DFT results

DFT (r2SCAN) run on monoclinic Fe3CoB4 (space group Pm) finished: compression modulus = 238 GPa
DFT (r2SCAN) run on tetragonal lead titanate finished: Raman scattering efficiency of the strongest peak above 50 cm⁻¹ = 835.7 10⁻⁹ per cm and steradian, combined scattering efficiency of all Raman peaks above 50 cm⁻¹ (longitudinal optical phonons omitted) = 3822.2 10⁻⁹ per cm and steradian, fraction of the total integrated Raman intensity in the strongest peak = 22 %, highest Γ-point phonon frequency without LO–TO splitting = 740 1/cm [experiment: highest zone-centre phonon = 626.8 cm⁻¹ (tetragonal perovskite, ceramic, 300 K, unpolarised Raman)]
AMSET without the carriers' screening of phonons (r2SCAN's bands fitted to HSE06's, with spin-orbit coupling) run on tetragonal Au4GeO4 (space group P4_2/n) finished: μ_p at 600 K from AMSET = 9 cm²/(V s), maximum p-type power factor at 600 K from AMSET = 11.3 μW/(cm K²), AMSET thermopower at 600 K for 10¹⁹ cm⁻³ hole doping = 499 μV/K, p-type zT_max at 600 K for an assumed κ_lat = 0.54, AMSET-calculated p-type mobility at 600 K along the axis with the second-highest mobility = 10 cm²/(V s), polar optical phonon scattering rate of holes in the pure crystal at 600 K = 72.2 per ps
DFT (r2SCAN) run on WNi2 (space group Immm) finished: ρ_calc = 13.79 g/cc, decomposition energy (negative if stable) = 24 meV/atom, E_coh = 5.79 eV/atom, DOS at E_F = 0.58 per eV per atom
hybrid DFT (HSE06) run on BaLaCuTe3 (space group Pnma) finished: valence band complexity factor N_v*K* from HSE06 = 1.1, smallest principal hole effective mass (HSE06) = 0.51 m_e, largest principal hole effective mass (HSE06) = 0.77 m_e, smallest HSE06-calculated vertical energy distance from the hole band to the next band near the VB edge = 0.01 eV, assured hole Fermi surface complexity factor (HSE06) = 1.1, assured m*_DOS,h (HSE06) = 0.67 m_e
DFT (r2SCAN) run on orthorhombic YCoGe (space group Pnma) finished: calculated bandgap energy = 0.00 eV [experiment: band gap = 0 eV (a metal, no gap)]
hybrid DFT (HSE06) run on hexagonal LuInO3 (space group P6_3cm) finished: calculated bandgap energy = 3.34 eV
DFT-PBEsol run on tetragonal Ba2NbO4 (space group I4/mmm) finished: calculated bandgap energy = 0.00 eV
derived from AMSET without the carriers' screening of phonons (r2SCAN's bands fitted to HSE06's, with spin-orbit coupling), and from the phonons' Boltzmann equation (r2SCAN+rVV10) run on monoclinic Sc2GeTe4 (space group C2/m) finished: dimensionless figure of merit at 300 K, optimised over hole concentration, using the computed phonon thermal conductivity = 0.1228
DFT (r2SCAN) run on FeB-type zirconium monogermanide finished: ρ_calc = 7.23 g/cc, decomposition energy (negative if stable) = -27 meV/atom, E_coh = 5.65 eV/atom, DOS at E_F = 0.17 per eV per atom
r2SCAN, from the optical spectrum run on ZrNi4Zn (space group F-43m) finished: free-carrier plasma energy = 2.98 eV
DFT (r2SCAN) run on orthorhombic HfPtSi (space group Pnma), (013) surface plane finished: surface energy σ = 2.16 J m-2